Calculations on GaCo6MgC2 (Fm-3m) (uniaxial strain ∥ [111]: +1.5%) with PBEsol yield an electronic density of states near the Fermi level (within about 0.2 eV) of 0.729 states/eV per atom, a spin polarisation of the electronic states near the Fermi level of -29.07 %, a maximum spin magnetic moment on a single atom of 0.175 μ_B, an E_strained − E_unstrained of 1.807 meV/atom and a uniaxial tensile stress (negative in compression) of 3.791 GPa.
With r2SCAN, we obtain for D019 Fe3Ge (P63/mmc) (uniaxial strain ∥ [0001]: +2.4%) an electronic density of states near the Fermi level (within about 0.2 eV) of 0.552 states/eV per atom, a spin polarisation of the electronic states near the Fermi level of -26.07 %, a maximum spin magnetic moment on a single atom of 2.651 μ_B, an E_strained − E_unstrained of 5.445 meV/atom and a uniaxial tensile stress (negative in compression) of 5.785 GPa. In experiments on unstrained Fe3Ge (hexagonal kagome, Mn3Sn type, P63/mmc), the ordered moment is 2 μB (for Fe).
Calculations on ScSmSi (I4/mmm) (same cell size and shape as LuScSi) with PBEsol+SOC yield an electronic density of states near the Fermi level (within about 0.2 eV) of 3.267 states/eV per atom, a maximum spin magnetic moment on a single atom of 5.408 μ_B and a largest magnitude of the atomic orbital moment μL of 1.919 μ_B.
Calculations on Co3WSi5 (I-4m2) (-0.8% biaxial strain parallel to (001)) with HSE06 yield an electronic density of states near the Fermi level (within about 0.2 eV) of 0.153 states/eV per atom, an E_strained − E_unstrained of 1.821 meV/atom and a mean in-plane stress (negative in compression) of -2.974 GPa.
With LDA+SOC, we obtain for AlSb (R-3m) (at 2 GPa) an electronic density of states near the Fermi level (within about 0.2 eV) of 0.517 states/eV per atom and an average electron speed at the Fermi level of 13.48 10⁵ m/s.
With r2SCAN, we obtain for B20 AlPt (P213) (uniaxial strain ∥ [001]: -0.8%) an electronic density of states near the Fermi level (within about 0.2 eV) of 0.189 states/eV per atom, an E_strained − E_unstrained of 0.687 meV/atom and a uniaxial tensile stress (negative in compression) of -1.899 GPa.
With optB86b-vdW, we obtain for Ba2IrO6 (Fm-3m) (+4.5% biaxial strain in the (110) plane, other dimensions held) an electronic density of states near the Fermi level (within about 0.2 eV) of 0.708 states/eV per atom.
With LDA, we obtain for TiNi2Sb (Fm-3m) (on the lattice of ZrNi2Sb) an electronic density of states near the Fermi level (within about 0.2 eV) of 0.603 states/eV per atom, an average electron speed at the Fermi level of 3.695 10⁵ m/s and a maximum spin magnetic moment on a single atom of 0.000 μ_B.
With SCAN, we obtain for Cd3Ni2Zr (P6/mmm) (same cell size and shape as ZrNi2Zn3) an electronic density of states near the Fermi level (within about 0.2 eV) of 0.635 states/eV per atom and a maximum spin magnetic moment on a single atom of 0.000 μ_B.
Calculations on NbCo (Pm-3m) with PBEsol yield an electronic density of states near the Fermi level (within about 0.2 eV) of 0.989 states/eV per atom, an average electron speed at the Fermi level of 3.121 10⁵ m/s, a spin polarisation of the electronic states near the Fermi level of 7.09 % and a maximum spin magnetic moment on a single atom of 1.370 μ_B.
Calculations on CuIrTi2Hf2 (P4/mmm) (under biaxial strain of -3.6% in the (001) plane, other dimensions fixed) with LDA yield an electronic density of states near the Fermi level (within about 0.2 eV) of 0.477 states/eV per atom, an E_strained − E_unstrained of 53.93 meV/atom and a mean in-plane stress (negative in compression) of -16.16 GPa.
Calculations on SbTe (Fm-3m) with AM05 yield an electronic density of states near the Fermi level (within about 0.2 eV) of 0.634 states/eV per atom and an average electron speed at the Fermi level of 13.77 10⁵ m/s.
With HSE06, we obtain for Pd6ZnTa (P-6m2) an electronic density of states near the Fermi level (within about 0.2 eV) of 0.230 states/eV per atom.
Calculations on Al2In2PAs3 (Cmmm) (under an applied pressure of 4 GPa) with r2SCAN yield an electronic density of states near the Fermi level (within about 0.2 eV) of 0.425 states/eV per atom.
With TM, we obtain for Zr3S3Se2Te (P3m1) (-1.6% biaxial strain parallel to (0001)) an electronic density of states near the Fermi level (within about 0.2 eV) of 0.205 states/eV per atom.
Calculations on TaMoCo3Al3 (Pmm2) with r2SCAN yield an electronic density of states near the Fermi level (within about 0.2 eV) of 0.475 states/eV per atom, a spin polarisation of the electronic states near the Fermi level of 12.00 % and a maximum spin magnetic moment on a single atom of 1.889 μ_B.
With LDA (VWN), we obtain for Ir2Ta (Fd-3m) an electronic density of states near the Fermi level (within about 0.2 eV) of 1.197 states/eV per atom.
Calculations on CdSiAsN (I212121) with PBEsol yield an electronic density of states near the Fermi level (within about 0.2 eV) of 0.049 states/eV per atom.
Calculations on InMoTiC (P63mc) with r2SCAN+rVV10 yield an electronic density of states near the Fermi level (within about 0.2 eV) of 0.393 states/eV per atom.
Calculations on PbAg2AlSe4 (I222) with r2SCAN-L yield an electronic density of states near the Fermi level (within about 0.2 eV) of 0.326 states/eV per atom.
With HISS, we obtain for Ir2W (C2/m) an electronic density of states near the Fermi level (within about 0.2 eV) of 0.496 states/eV per atom.
Calculations on Ta4ZnSnC2 (P-6m2) (on the lattice of Ta4ZnGaC2) with PBEsol yield an electronic density of states near the Fermi level (within about 0.2 eV) of 0.494 states/eV per atom.
Calculations on LaAu6Si2 (P4/mmm) (-0.8% biaxial strain in the (001) plane) with r2SCAN+rVV10 yield an electronic density of states near the Fermi level (within about 0.2 eV) of 0.352 states/eV per atom, an E_strained − E_unstrained of 0.162 meV/atom and a mean in-plane stress (negative in compression) of -0.190 GPa.
With v2-sregTM, we obtain for CoNi2Pb (P4/mmm) an electronic density of states near the Fermi level (within about 0.2 eV) of 0.524 states/eV per atom, an average electron speed at the Fermi level of 2.433 10⁵ m/s, a spin polarisation of the electronic states near the Fermi level of -52.15 % and a maximum spin magnetic moment on a single atom of 0.988 μ_B.
Calculations on ZrHfB4 (P6/mmm) (under biaxial strain of -3% in the (10-10) plane, other dimensions fixed) with LDA yield an electronic density of states near the Fermi level (within about 0.2 eV) of 0.096 states/eV per atom, an E_strained − E_unstrained of 40.51 meV/atom and a mean in-plane stress (negative in compression) of -23.90 GPa.
Calculations on tin sesquiselenide (Sn2Se3) (R-3m) (same cell size and shape as Sn2Te3) with r2SCAN+rVV10 (remark: doubtful: it relaxed to a cell whose proportions differ from the given one's by over 8%) yield an electronic density of states near the Fermi level (within about 0.2 eV) of 0.094 states/eV per atom.
With SCAN, we obtain for InTi4CN2 (P-6m2) an electronic density of states near the Fermi level (within about 0.2 eV) of 0.433 states/eV per atom.
Calculations on palladium silicide (Pd2Si) (Fm-3m) with GW (G0W0@PBEsol) yield an electronic density of states near the Fermi level (within about 0.2 eV) of 0.575 states/eV per atom and an average electron speed at the Fermi level of 5.433 10⁵ m/s.
Calculations on 1T-silicon ditelluride (P-3m1) (ε = +3% along [11-20], all other strain components zero) with HISS (remark: doubtful: the k-mesh, or the interpolation on it, may be too coarse) yield an electronic density of states near the Fermi level (within about 0.2 eV) of 0.289 states/eV per atom and an average electron speed at the Fermi level of 4.494 10⁵ m/s.
With PBEsol, we obtain for Zn2Pt3V (P4/mmm) (+1.6% biaxial strain parallel to (001)) an electronic density of states near the Fermi level (within about 0.2 eV) of 0.534 states/eV per atom, an E_strained − E_unstrained of 6.111 meV/atom and a mean in-plane stress (negative in compression) of 4.298 GPa.
With LDA, we obtain for W7Ta (P4/mmm) an electronic density of states near the Fermi level (within about 0.2 eV) of 0.364 states/eV per atom.
Calculations on La4SnPTe2 (P2/m) with HSE06 yield an electronic density of states near the Fermi level (within about 0.2 eV) of 0.297 states/eV per atom.